Calculated properties

compound, symmetry, case, expt., functional, remark, result
CaAg3Ga2, Cmmm, -, -, HSE06, without LO-TO splitting, highest optical phonon frequency at Γ 215 cm-1
Pt2InSn, P4/mmm, -, -, r2SCAN, -, density 14.28 g/cm^3; mean nearest-neighbor separation 2.867 Å; cell parameter a 4.653 Å; c-axis lattice parameter 3.351 Å; average Pt-site bond length (12 nearest neighbors) 3.008 Å
Rb2TeBr4, I4/mmm, -, -, GW (G0W0 from PBEsol), -, theoretical band gap Eg 3.89 eV
Na2PbGeS4, I-42m, -, -, r²SCAN+rVV10+SOC, -, formation energy from the elements -0.90 eV/atom
Nb2V3Al, R-3m, +1.2% biaxial strain parallel to (11-20), -, r2SCAN, without LO-TO splitting, highest optical phonon frequency at Γ 438 cm-1
2H-silicon carbide, -, -4.5% [0001] uniaxial strain, unstrained SiC (P63mc): volume 10.34 Å³/atom (diffraction), AM05, -, cell volume per atom 9.9 A^3/atom
RbAu2PS4, I222, -, -, r2SCAN, -, theoretical band gap Eg 1.99 eV
TaWSi2C4, P3m1, -, -, r2SCAN, -, density of electronic states g(E) within roughly 0.2 eV on either side of the Fermi level 0.359 states/eV per atom